DFT results

- SrH2F4 (space group Fddd): GGA-PBEsol electron effective mass 0.56 m_e
- monoclinic C4H7BrINS2 (space group Cc, #9), -4.5% uniaxial strain along [100]: rVV10 volume 13.8 Å³/atom [measured: unstrained C4H7BrINS2 (Cc): volume 14.56 Å³/atom (293 K, diffraction)]
- tetragonal As2Mg6Sr (space group P4/mmm, #123), at 3 GPa: OFR2 volume 21.4 Å³/atom
- MnAl (space group Pm-3m), -1.5% uniaxial strain along [111]: PBEsol+SOC density of states within about 0.2 eV of the Fermi level 1.044 states/eV per atom, largest spin moment on one atom 1.839 μB, largest orbital moment on one atom, in size 0.035 μB [measured: unstrained MnAl (τ, P4/mmm): ordered moment 1.94 μB (for Mn)]
- tetragonal AuHfPd (space group I4mm, #107), on the lattice of HfPdCu: PET-OMat-S (machine-learned potential) bulk modulus 252 GPa
- Pd2Ni (space group P-3m1): r2SCAN+rVV10 volume 13.6 Å³/atom
- tetragonal AuBaMg (space group P4/nmm, #129): r²SCAN volume 30.6 Å³/atom
- Na2UO4 (space group Pbam): DD-RSH-CAM computed smallest direct gap 6.050 eV
- tetragonal Ge3Mo5 (space group I4/mcm, #140), -2.25% uniaxial strain along [110], other dimensions held: HSEsol computed band gap 0.00 eV [measured: unstrained Ge3Mo5 (I4/mcm): band gap 0 eV (metallic, no gap)]
- ScY2Ga2N5 (space group Imm2): mTASK computed band gap 2.39 eV
- tetragonal FeS4V4 (space group I4/m, #87): GGA-PBEsol volume 13.4 Å³/atom
- CsAlS2 (space group C2/c): GGA-PBEsol electron effective mass 0.32 m_e